Simulation summary

Within DFT-r2SCAN, a (100) slab of ScFeC2 in P4/nmm, no. 129 (5.0 Å thin film) is found to have a mean distance to the nearest neighbour of 1.764 Å, a distance between the film's outermost nuclei of 3.523 Å and a shortest distance between two atoms of 1.297 Å.
MgInBi in Pnma, no. 62 was studied in DFT-HSE06 (remark: doubtful), where its density of states within about 0.4 eV of the Fermi level equals 0.169 states/eV per atom.
Platinum on the palladium site (next to 2 Bi, 2 Mn and 8 Pd) in MnPd6Bi in P4/mmm, no. 123 (1 in every 24 substituted) was studied in DFT-HSE06 (remark: doubtful: it includes the strain energy of another functional's geometry), where its substitution energy equals 0.12 eV.
A (010) slab of Sc2Ge2Te5 in Cm, no. 8 (8.8 Å thin film) was studied in DFT-r2SCAN, where its ionization potential equals 5.01 eV.
Pd2Cu3 in C2/m, no. 12 was studied in SG4, where its density of states within about 0.4 eV of the Fermi level equals 0.446 states/eV per atom.
Within DFT-PBEsol, gallium on the aluminum site in MnIr3Al2 in P-3m1, no. 164 (1 in every 12 substituted) is found to have a density of states within about 0.4 eV of the Fermi level of 0.357 states/eV per atom, a spin polarisation near the Fermi level of 73.95 %, a net spin moment of the cell of 24.25 μB and a largest spin moment on one atom of 3.425 μB.
Within SevenNet-l3i5+D3(BJ) (machine-learned potential), iridium on the copper site in CuC2N3 in Cmcm, no. 63 (1 in every 6 substituted) is found to have a substitution energy of 2.17 eV.
Within DFT-r2SCAN, a (010) slab of Zr2CoGa in P2_1/m, no. 11 (7.5 Å thin film) is found to have a density of states within about 0.2 eV of the Fermi level of 0.879 states/eV per atom.
A neutral lanthanum-site vacancy in La2Ni4AgP3 in P-4m2, no. 115 (30-site supercell, all Δμ = 0 relative to the elemental phases) was studied in DFT-HSE06 (remark: doubtful: it includes the strain energy of another functional's geometry), where its formation energy equals 4.63 eV.
Pb8Se5STe2 in F222, no. 22 was studied in PET-OMat-S (machine-learned potential), where its highest zone-centre vibration of the computed cell equals 145.8 cm⁻¹.
Measurements on undoped GeO2 (rutile, P42/mnm) find a band gap of 4.68 eV (10 K, optical absorption). A neutral hydrogen interstitial defect in α-cristobalite GeO2 in P4_12_12, no. 92 (cell size N_atoms = 24) was studied in DFT-HSE06, where its theoretical widest gap near the Fermi level equals 4.758 eV and its theoretical gap between filled and empty levels equals 0.000 eV.
The (110) surface of RhPd8 in I4/mmm (5.8 Å film) was studied in DFT-PBEsol, where its work function equals 5.22 eV.
Within DFT-HSE06, Zr substituting for Bi in BiGaO3 in Pcca (1 in 8) (remark: doubtful: it includes the strain energy of another functional's geometry) is found to have a substitution energy of -4.41 eV.
A neutral tin-site vacancy in Ca6Sn2O in Fm-3m, no. 225 (cell size N_atoms = 36) was studied in DD-RSH-CAM, where its largest spin moment on one atom equals 0.024 μB.
Bismuth on the antimony site (8-fold site) in Ce3TiSb5 in P6_3/mcm, no. 193 (1 in every 20 substituted) was studied in DFT-PBEsol, where its lattice constant a equals 9.205 Å, its lattice constant c equals 6.149 Å, its mean distance from the doped site to its 8 nearest neighbours equals 3.241 Å and its change in volume per atom equals 0.478 %.
Within DFT-PBEsol, Nb3TiC2Sn2 in P3m1, no. 156 is found to have a density of states within about 0.4 eV of the Fermi level of 0.529 states/eV per atom.
Within DFT-HSE06, chlorine on the selenium site in InAlSe2 in I4/mcm, no. 140 (1 in every 16 substituted) is found to have a density of states within about 0.4 eV of the Fermi level of 0.041 states/eV per atom.
A (10-11) slab of Ca4Ga2Al in R-3m, no. 166 (8.7 Å thin film) was studied in DFT-r2SCAN, where its surface energy equals 0.87 J/m2.
Within PET-MAD-S 1.6 (machine-learned potential), a (001) slab of Au3Ag2In2 in C2/m, no. 12 (13.2 Å thin film) is found to have a surface energy of 0.81 J/m2.
The (11-20) surface of CoCu in R-3m (5.0 Å film) was studied in DFT-PBEsol (remark: doubtful), where its spin polarisation near the Fermi level equals -53.51 %.
Within r²SCAN+SOC, Y3N2 in R-3m, no. 166 (remark: doubtful: it includes the strain energy of another functional's geometry) is found to have a formation energy of -1.53 eV/atom.
A two-dimensional (2D) nanosheet of Hf2ZrTaSe8 in Pm, no. 6 (number of layers: 1) was studied in vdW-DF-cx (remark: doubtful: it includes the strain energy of another functional's geometry), where its formation energy equals -1.14 eV/atom.
Within DFT-HSE06, NaFeP in P4/nmm, no. 129 is found to have a theoretical band gap of 0.00 eV.
Within DFT-PBEsol, a (11-20) slab of Hf4InGaN2 in P-6m2, no. 187 (4.8 Å thin film) is found to have a density of states within about 0.2 eV of the Fermi level of 0.534 states/eV per atom.